| formula | symmetry | system | experiment | theory | atomic volume [Å^3/atom] |
|---|---|---|---|---|---|
| tetragonal SrCaTiSnO₆ | #82 | -1% biaxial strain in the (100) plane | - | DFT (PBE) | 12 |
| cubic Ga₄P₃N | #215 | - | - | PET-MAD-S 1.6 (machine-learned potential) | 18 |
| orthorhombic NaCr₃F₁₀ | #43 | - | - | PBE+U | 14 |
| hexagonal lanthanum sesquioxide | #164 | - | La2O3 (Ia-3): volume 18.62 Å³/atom (diffraction) | MACE-MPA-0 (machine-learned potential) | 17 |
| hexagonal CoCu | #187 | -1.6% biaxial strain in the (11-20) plane | - | MEAM (force field) | 11 |
| monoclinic KCrAs₂S₇ | #5 | +1.6% biaxial strain in the (001) plane | - | DFT (PBEsol) | 25 |
| cubic TaWCo₄ | #216 | - | - | DFT (PBE) | 12 |
| A15 Mo₃Ga | #223 | -0.75% uniaxial strain along [001] | unstrained Mo3Ga (Pm-3n): volume 15.06 Å³/atom (30 K, diffraction) | DFT (PBE) | 15 |
| monoclinic HfTi₂VO₈ | #8 | - | - | DFT (PBEsol) | 12 |
| orthorhombic AlBAs₂ | #25 | - | - | rev-vdW-DF2 | 22 |
| trigonal Ga₂S₂Se | #164 | at 2 GPa | - | PBE+D3(BJ) | 22 |
| WSe3 | P21/c | - | - | DFT (PBEsol) | 23 |
| cubic Laves phase NaAu₂ | - | -0.5% biaxial strain in the (001) plane | unstrained NaAu2 (Fd-3m): volume 20.16 Å³/atom (diffraction) | PET-MAD-S 1.6 (machine-learned potential) | 20 |
| cubic rubidium hexaiodostannate(IV) | #225 | - | volume 43.36 Å³/atom (diffraction) | r2SCAN meta-GGA | 44 |
| hexagonal IrNiGe | #194 | - | - | DFT (PBEsol) | 13 |
| tetragonal GeScInSe₄ | #119 | - | - | DFT (PBEsol) | 23 |
| monoclinic PtPd₂NiSi₄ | #6 | -1% uniaxial strain along [100] | - | MACE-MPA-0 (machine-learned potential) | 14 |
| monoclinic ordered Hf₀.₅Zr₀.₅O₂ | #4 | - | - | RPBE | 12 |
| monoclinic W₆C₅ | #12 | - | - | DFT-LDA | 11 |
| orthorhombic ScBN₂ | #33 | at 5 GPa | - | r2SCAN meta-GGA | 9 |
| AuAg2In | P3m1 | -2.4% biaxial strain in the (11-20) plane | - | DFT (PBE) | 19 |
| orthorhombic Gd₃CeO₄ | #38 | at 5 GPa | - | SevenNet-0 (machine-learned potential) | 19 |
| monoclinic ZrTiV₂Co₄Si₄ | #6 | +2% biaxial strain in the (001) plane | - | r2SCAN meta-GGA | 13 |
| trigonal Zn₃STe₂ | #164 | - | - | PET-OMAD-S (machine-learned potential) | 20 |